U2Co3Si [P6_3/mmc, no. 194]
functional: r2SCAN, from the Fermi surface
average unscreened plasma frequency: 2.92 eV

GaAl35As36 [P-3m1, no. 164]
functional: r2SCAN
ρ_calc: 4.73 g cm⁻³
E_compound − E_competing phases: 324 meV/atom
cohesion energy: 3.52 eV per atom
D(EF): 0.15 per eV per atom

HfTaN3 [Pnma], start: HSE06
functional: GW (G0W0@HSE06)
computed band gap Eg: 0.6 eV

CuZnGaSe3 [Cm, no. 8], (51-2) surface
functional: r2SCAN
surface energy per unit area: 0.4 J m-2

perovskite-type YRh3B, compare: elements
functional: RPBE
volume calculated with the RPBE functional: 15.12 Å^3/atom
RPBE formation energy: -0.774 eV per atom
highest RPBE on-site magnetic moment: 0.00 μB
observed: volume = 14.44 Å³/atom (diffraction)

Ca6Si2O [P21/c], interstitial Be
functional: r2SCAN, against HSE06's band edges
EC − ED: 0.31 eV
acceptor CTL w.r.t. VBM: 0.50 eV
min(ET − EV, EC − ET) for the deepest defect level: 0.31 eV

Sr2La2O5 [Cmce]
functional: an estimate of Ce³⁺'s light (PBEsol ΔSCF and a learned potential's force constants)
estimated Ce³⁺ Stokes shift: 0.27 eV
estimated bandwidth of each component of the Ce³⁺ emission doublet at room temperature: 218 meV

AuSnSb [P2_13, no. 198], non-spin-polarized
functional: r2SCAN+rVV10
ρ_calc: 9.86 g cm⁻³
cohesion energy: 3.47 eV per atom
D(EF): 0.305 per eV per atom

Cu2ZnGeSe2S2 [Pmn2_1, no. 31]
functional: HSE06+D3
ΔHf: -0.5 eV per atom

MgIr2B2 [Fddd, no. 70]
functional: r2SCAN
modulus of rigidity (G): 56 GPa
Young's modulus of elasticity: 152 GPa

Cu2ZnSiTe2S2 [C2, no. 5]
functional: HSE06
computed band gap Eg: 1.7 eV

Ti4TaN4 [I4/m], element: O
functional: the filling of voids (the only filling that fitted)
oxygen uptake in atoms per formula unit: 1

ScTi2VC4 [Cmmm, no. 65], (201) surface, sites: 2
functional: RPA, on RPBE's structures
adsorption energy of CO in the random phase approximation: -1.28 eV

LiGe2P3 [Cmc2_1, no. 36]
functional: r2SCAN
modulus of rigidity (G): 34 GPa
Young's modulus of elasticity: 86 GPa

LiZnPS4 [I-4]
functional: HSE06
computed band gap Eg: 3.8 eV
observed: band gap = 3.38 eV (powder, optical gap)

Zr6P2O [C2/m, no. 12], B interstitial (B_i)
functional: r2SCAN
binding energy of a single interstitial B atom: 1.25 eV
effective volume of one added boron atom: 8.5 Å^3
ΔM_tot of the cell on adding one B atom: 0.00 μB

ScTiVO4 [P4322]
functional: r2SCAN+U
largest atom-resolved magnetic moment: 2.12 μB
magnetization: 0.00 T
energy gain of the FM state over the most stable alternative spin configuration: -48.4 meV per magnetic atom

Na2Pb(BO3)2 [R-3, no. 148], (0001) surface
functional: the study of adsorption in HSE06 (starting from r2SCAN's structures)
ΔE_ads(OH) at the HSE06 level: 2.47 eV

orthorhombic calcium manganese oxide
functional: r2SCAN
ρ_calc: 4.64 g cm⁻³
E_compound − E_competing phases: 5 meV/atom
cohesion energy: 5.39 eV per atom

RbInTe [Cmcm, no. 63]
functional: rev-vdW-DF2
atomic volume: 40 Å^3/atom

Na3Sc2Pb3 [P6_3/mcm, no. 193], (10-11) surface
functional: r2SCAN
surface energy per unit area: 0.6 J m-2

Mg2Ag3Ga [Cmmm, no. 65]
functional: r2SCAN
bulk modulus K: 74 GPa

spinel ZnGa2O4 [Fd-3m]
functional: r2SCAN+U
net magnetization: 0.0 μB/atom

Ba5SrO6 [C2/m, no. 12]
functional: r2SCAN
crystal elongation from the Wulff construction: 1.004
flatness of the equilibrium crystal shape: 1
dominant facet family's share of the equilibrium crystal shape (ECS) area: 67 %
Wulff-averaged surface energy: 0.41 J m-2
5 nm particle formation energy: -2.705 eV per atom
sphericity of the equilibrium crystal shape: 0.81